We ran MACE-MPA-0 (machine-learned potential) on V3InO6 in R3 (remark: doubtful) and found that its lowest optical phonon at the zone centre (negative if imaginary) is 39.37 cm⁻¹.
When NbTi₂N₃ in I4/mmm is calculated with DFT-PBEsol, the volume is 9.7 Å³ per atom.
We ran PBE+D3(BJ) on a sheet of InGaSe2 (remark: doubtful) and found that its ionization energy is 5.98 eV.
When InSbO₂S₂ in Cmmm is calculated with DFT-PBE, the volume is 18.1 Å³ per atom.
We ran PET-OMat-S (machine-learned potential) on FeBi₂LaO₆ in R3 (at 10 GPa) and found that its volume is 13.9 Å³ per atom.
We ran DFT-PBEsol on WSnLi₂O₆ in R3 and found that its hole mass (harmonic mean over directions) is 2.393 m_e.
When double perovskite WNiBa₂O₆ is calculated with PBE+U, the magnetic moment is 0.00 μB per atom.
We ran Buckingham (force field) on TiO₂-II in Pbcn (-0.8% uniaxial strain along [001]) and found that its energy relative to the unstrained cell is 0.552 meV/atom and its uniaxial stress, positive in tension is -2.195 GPa.
When Nb2MoVO8 in Pm (-2% uniaxial strain along [100]) is calculated with DFT-PBEsol, the lattice constant a is 4.700 Å, the lattice constant b is 2.879 Å, the lattice constant c is 9.718 Å, the density is 5.818 g/cm³, the mean distance to the nearest neighbour is 1.962 Å and the shortest distance from Nb to its first shell of neighbours is 1.937 Å.
When In4P2AsSb in Cm is calculated with MACE-MPA-0 (machine-learned potential) (remark: without LO-TO splitting), the highest zone-center phonon is 292 cm⁻¹.
When VHfS₄ in P3̄m1 (+2% biaxial strain in the (0001) plane) is calculated with r2SCAN+rVV10, the density of states within about 0.4 eV of the Fermi level is 0.394 states/eV per atom, the spin polarisation near the Fermi level is 85.91 % and the largest spin moment on one atom is 1.340 μB.
We ran DFT-r2SCAN on WTi₂Si₂Ge₄ in C2 (+1.6% uniaxial strain along [010]) and found that its longest distance from W to its first shell of neighbours is 2.852 Å and its mean transverse strain is -0.237 %.
We ran DFT-PBEsol on NiGe in P2₁3 and found that its density of states within about 0.2 eV of the Fermi level is 0.386 states/eV per atom and its energy relative to the Pnma structure is 137.8 meV/atom.
We ran DFT (LDA) on SrCaPb2O6 in I-42m and found that its volume is 13.9 Å³ per atom.
When BaSeS in Cc is calculated with DFT (LDA), the lattice constant a is 9.205 Å, the lattice constant b is 4.730 Å, the lattice constant c is 9.028 Å, the density is 4.723 g/cm³, the mean distance to the nearest neighbour is 2.560 Å and the β of the conventional cell is 117.3 °.
When In₂O₃ in C2/m is calculated with PET-MAD-S 1.6 (machine-learned potential), the volume is 13.2 Å³ per atom. Experiment gives In2O3 (R-3c) a volume of 12.61 Å³/atom (diffraction).